Calculated properties

r²SCAN+D3(BJ) predicts that orthorhombic antimony trifluoride (Ama2) (at 1 gigapascals) (remark: without LO-TO splitting) has a highest phonon wavenumber at q = 0 (without LO–TO splitting) of 574 cm^-1. rVV10 predicts that Bi2Te3-type indium(III) telluride (R3̄m) (+2.4% strain along [0001], no Poisson relaxation) (remark: without LO-TO splitting) has a highest phonon wavenumber at q = 0 (without LO–TO splitting) of 133 cm^-1. HISS predicts that cubic Co-Fe-Al compound Co₂FeAl (Fm3̄m) (remark: without LO-TO splitting) has a highest phonon wavenumber at q = 0 (without LO–TO splitting) of 340 cm^-1. vdW-DF3-opt1 predicts that tetragonal CsMg₄PAs₂ (P4/mmm) ((100) in-plane biaxial strain of +1%) (remark: without LO-TO splitting) has a highest phonon wavenumber at q = 0 (without LO–TO splitting) of 316 cm^-1. In experiments on unstrained SrTiO3 (cubic perovskite, Pm-3m), the highest zone-centre phonon is 544 cm⁻¹ (single crystal, 300 K, infrared ellipsometry). DFT (PBEsol) gives tetragonal STO (under uniaxial strain of +1% in the [100] direction) (remark: without LO-TO splitting) a highest phonon wavenumber at q = 0 (without LO–TO splitting) of 817 cm^-1. PET-MAD-S 1.6 (machine-learned potential) gives rhombohedral Cd₇S₅Te₂ (R3m) (remark: without LO-TO splitting) a highest phonon wavenumber at q = 0 (without LO–TO splitting) of 293 cm^-1. DFT-LDA gives PdAuIn2 (P-3m1) (remark: without LO-TO splitting) a highest phonon wavenumber at q = 0 (without LO–TO splitting) of 203 cm^-1. In the lab, unstrained ZnS (F-43m) shows a highest zone-centre phonon of 277 cm⁻¹ (Raman scattering at room temperature). r2SCAN meta-GGA gives zinc-blende ZnS (+1.6% biaxial strain in (110), no Poisson relaxation) (remark: without LO-TO splitting) a highest phonon wavenumber at q = 0 (without LO–TO splitting) of 260 cm^-1. DFT (PBEsol) gives tetragonal Mo-Rh-Zn compound MoRh₂Zn (I4/mmm) (remark: without LO-TO splitting) a highest phonon wavenumber at q = 0 (without LO–TO splitting) of 221 cm^-1. DFT (PBEsol) predicts that tetragonal aluminum lanthanum ruthenium germanide AlLaRu₂Ge₂ (P4mm) (remark: without LO-TO splitting) has a highest phonon wavenumber at q = 0 (without LO–TO splitting) of 277 cm^-1. r2SCAN meta-GGA predicts that Ti2TaVGe2 (P-4m2) (on the lattice of Ti2ZrVGe2) (remark: without LO-TO splitting) has a highest phonon wavenumber at q = 0 (without LO–TO splitting) of 292 cm^-1. DFT (PBEsol) predicts that rhombohedral yttrium aluminum indium oxide YAl₂InO₆ (R3̄) (remark: without LO-TO splitting) has a highest phonon wavenumber at q = 0 (without LO–TO splitting) of 659 cm^-1. DFT (PBEsol) predicts that monoclinic lithium calcium iodide Li₂CaI₄ (C2/m) (remark: without LO-TO splitting) has a highest phonon wavenumber at q = 0 (without LO–TO splitting) of 316 cm^-1. r2SCAN meta-GGA predicts that ScMoN3 (Ama2) (+1.5% biaxial strain in the (100) plane) (remark: without LO-TO splitting) has a highest phonon wavenumber at q = 0 (without LO–TO splitting) of 913 cm^-1. DFT (PBEsol) gives trigonal niobium vanadium carbide Nb₄V₂C₃ (P31m) (remark: without LO-TO splitting) a highest phonon wavenumber at q = 0 (without LO–TO splitting) of 701 cm^-1. PET-OMat-S (machine-learned potential) gives monoclinic Ta-Cr compound Ta₅Cr (C2/m) (under uniaxial strain of -2% in the [001] direction) (remark: without LO-TO splitting) a highest phonon wavenumber at q = 0 (without LO–TO splitting) of 220 cm^-1. PET-OMAD-S (machine-learned potential) gives rhombohedral strontium nickel fluoride SrNiF₆ (R3̄m) (at 8 gigapascals) (remark: without LO-TO splitting) a highest phonon wavenumber at q = 0 (without LO–TO splitting) of 653 cm^-1. r2SCAN meta-GGA predicts that monoclinic ordered BeHg₀.₅Zn₀.₅Se₂ (Cm) (remark: without LO-TO splitting) has a highest phonon wavenumber at q = 0 (without LO–TO splitting) of 511 cm^-1. DFT (PBEsol) gives monoclinic Y₅Ge₂O₁₂ (C2/m) (remark: without LO-TO splitting) a highest phonon wavenumber at q = 0 (without LO–TO splitting) of 666 cm^-1. HSE06 hybrid DFT gives tetragonal Sr₂ZnSe₂F₂ (P4̄m2) (remark: without LO-TO splitting) a highest phonon wavenumber at q = 0 (without LO–TO splitting) of 308 cm^-1. Experimentally, unstrained Ba0.5Sr0.5MoO4 (alloy, I41/a) has a highest zone-centre phonon of 892 cm⁻¹ (FT-Raman). r2SCAN meta-GGA predicts that monoclinic ordered Ba₀.₅Sr₀.₅MoO₄ (Pm) ((100) in-plane biaxial strain of +0.8%) (remark: without LO-TO splitting) has a highest phonon wavenumber at q = 0 (without LO–TO splitting) of 923 cm^-1. DFT (PBEsol) gives orthorhombic La-Ru-Zn compound La₂Ru₂Zn (Immm) (remark: without LO-TO splitting) a highest phonon wavenumber at q = 0 (without LO–TO splitting) of 223 cm^-1. HSE06 hybrid DFT predicts that trigonal lithium iron fluoride LiFeF₆ (P312) (remark: without LO-TO splitting) has a highest phonon wavenumber at q = 0 (without LO–TO splitting) of 688 cm^-1. rVV10 gives monoclinic H₂HgF₄ (C2/m) (remark: doubtful: two programs disagree under rVV10; without LO-TO splitting) a highest phonon wavenumber at q = 0 (without LO–TO splitting) of 2571 cm^-1. r2SCAN meta-GGA predicts that CuGe2As3 (Cc) (on the lattice of CuSn2As3) (remark: without LO-TO splitting) has a highest phonon wavenumber at q = 0 (without LO–TO splitting) of 226 cm^-1. r2SCAN meta-GGA gives rhombohedral TiMo₂Si₂C₅ (R3m) ((0001) in-plane biaxial strain of -2%) (remark: without LO-TO splitting) a highest phonon wavenumber at q = 0 (without LO–TO splitting) of 799 cm^-1. HSE03+SOC gives tetragonal ordered CsK₀.₅Rb₀.₅Te (P4̄m2) (remark: without LO-TO splitting) a highest phonon wavenumber at q = 0 (without LO–TO splitting) of 91 cm^-1. r2SCAN meta-GGA gives rhombohedral ordered In₀.₃₇₅Ga₀.₆₂₅P₀.₂₅As₀.₇₅ (R3m) ((0001) in-plane biaxial strain of -0.8%) (remark: without LO-TO splitting) a highest phonon wavenumber at q = 0 (without LO–TO splitting) of 365 cm^-1. DFT (PBEsol) gives tetragonal Mo-Al compound Mo₄Al (I4/m) (remark: without LO-TO splitting) a highest phonon wavenumber at q = 0 (without LO–TO splitting) of 324 cm^-1. HSE06 hybrid DFT gives rhombohedral In₅Al₂P₄As₃ (R3m) ((0001) in-plane biaxial strain of +1.6%) (remark: without LO-TO splitting) a highest phonon wavenumber at q = 0 (without LO–TO splitting) of 437 cm^-1. DFT (PBEsol) gives cubic chromium germanide Cr₃Ge (Pm3̄n) ((001) in-plane biaxial strain of -1%) (remark: without LO-TO splitting) a highest phonon wavenumber at q = 0 (without LO–TO splitting) of 344 cm^-1. DFT (PBEsol) predicts that Lu (P63/mmc) (remark: without LO-TO splitting) has a highest phonon wavenumber at q = 0 (without LO–TO splitting) of 127 cm^-1.